Compound	Space group	Case	Functional	Result	experimental value
Ga2Ge2O7	P2_1/c, monoclinic	-	DD-r2SCANH with spin-orbit coupling	calculated bandgap energy 6.19 eV	-
W2BiSe3SBr2Cl	C2, monoclinic	point defect As(Se)	r2SCAN+rVV10, against HSE06's band edges	defect acceptor level above the valence band edge 0.22 eV; trap depth of the deepest defect level, relative to the nearest band edge 0.22 eV; acceptor PL peak energy 1.58 eV; classical barrier for nonradiative carrier capture 8.89 eV	-
TaRbN2	Pna2_1, orthorhombic	-	HSE06	calculated lowest direct bandgap 3.41 eV	TaRbN2 (Pbca): band gap 2.5 eV (powder, diffuse reflectance)
In3AsS3	R-3m, rhombohedral	-	r2SCAN+rVV10	G-modulus 25 GPa; Young's modulus 68 GPa	-